Simulation summary

Compound  Symmetry  System  Method  Remark  Result  expt.
MgSiN2  R3m  -  PET-OMat-S+D3(BJ) (machine-learned potential)  -  volume per atom 10.8 Å³ per atom  -
BaCr2O5  C2/m  -  PBE+U  -  net magnetization 0.50 μB/atom  -
Mo3ReS4Se4  P3m1  -  GGA-PBE  doubtful: it includes the strain energy of another functional's geometry  formation enthalpy -0.63 eV atom⁻¹  -
ordered Nb0.5Ta0.5N  #187  ordered, space group P-6m2, 62% unlike pairs  HSEsol  -  computed energy gap 0.00 eV  -
SnSiO4  Pmn21  -  GGA-PBEsol  -  formation enthalpy -2.16 eV atom⁻¹  -
NaAlTe2  #38  -  LDA  -  volume per atom 27.1 Å³ per atom  -
ordered Sb2Se0.5Te2.5  #1  (010) plane strained biaxially by +1%  r2SCAN+D3(BJ)  -  total energy per atom referenced to zero strain 0.996 meV per atom; mean in-plane stress σ∥ (positive = tensile) 0.513 GPa  -
ReNbTe4  #156  at 3 GPa  rev-vdW-DF2  -  lattice parameter a 3.534 Å; lattice constant c 13.31 Å; ρ_calc 9.106 g/cm^3; average nearest-neighbor distance ⟨dNN⟩ 2.744 Å; minimum distance from Nb to its nearest neighbors 2.776 Å; longest center-to-vertex distance in the Nb coordination polyhedron 2.780 Å  -
ZnAl2  #164  ε_biax = -3% in the (0001) plane, all other strains zero  GGA-PBE  -  computed energy gap 0.00 eV  -
ordered Hg0.5Mg0.5Se0.5Te0.5  #160  [11-20]–[0001] shear strain: +2.25%  GW (G0W0@PBE)  -  computed minimum direct band gap 0.872 eV  -
ordered TiMo0.5W0.5Si4  #21  -  MACE-MPA-0 (machine-learned potential)  -  formation enthalpy -0.49 eV atom⁻¹  -
ordered AlP0.5As0.5  #156  -  GW (G0W0@LDA)  -  computed minimum direct band gap 2.340 eV  -
β-cristobalite silicon(IV) oxide  #122  at 2.5 GPa  non-SCC DFTB (tight binding)  -  volume per atom 12.7 Å³ per atom  SiO2 (P3221) at ambient pressure: volume = 12.56 Å³/atom (diffraction)
Ba2TiSnO6  #38  -  GGA-PBEsol  -  lattice parameter a 8.043 Å; unit-cell parameter b 5.769 Å; lattice constant c 5.792 Å; ρ_calc 6.638 g/cm^3; average nearest-neighbor distance ⟨dNN⟩ 2.121 Å; minimum distance from Sn to its nearest neighbors 2.041 Å  -
alpha-aluminum trihydride  -  uniaxial strain ∥ [0001]: +1%  PET-OMAD-S (machine-learned potential)  without LO-TO splitting  ω_max(Γ) 1924 cm⁻¹  -
Y2InAs3  #187  -  PET-MAD-S 1.6 (machine-learned potential)  -  formation enthalpy -1.07 eV atom⁻¹  -
In8Te2Se3S3  P3m1  +0.8% uniaxial strain along [1-100]  PBE+D3(BJ)  doubtful: the gap is so narrow that the bands may be crossed or inverted  computed energy gap 0.10 eV  -
ordered CuAl0.5Ga0.5O2  #164  (0001) plane strained biaxially by -3%  MACE-MPA-0 (machine-learned potential)  -  volume per atom 10.3 Å³ per atom  -
nickel ditelluride (NiTe2)  #194  -  LDA  -  volume per atom 22.6 Å³ per atom  NiTe2 (P-3m1): volume = 22.94 Å³/atom (diffraction)
ScY2Zn8In  Pmm2  -  PET-MAD-S 1.6 (machine-learned potential)  -  formation enthalpy -0.39 eV atom⁻¹  -
Ti7C2N5  C2/m  C2/m order with 48% unlike pairs  GGA-PBEsol  -  volume per atom 9.5 Å³ per atom  -
VNbO4  Cmmm  -  GGA-PBE  -  electronic density of states near the Fermi level (within about 0.2 eV) 0.557 states/eV per atom; degree of spin polarisation around EF 82.29 %; max. atomic spin moment ms 1.482 Bohr magnetons  -
ordered In0.5Al0.5Bi  #166  -  GGA-PBEsol  -  electronic density of states near the Fermi level (within about 0.2 eV) 0.581 states/eV per atom; mean Fermi speed 8.695 10⁵ m/s  -
WMoS2Se2  P-6m2  -  GFN1-xTB (tight binding)  doubtful: it relaxed to a cell whose proportions differ from the given one's by over 8%  volume per atom 18.2 Å³ per atom  -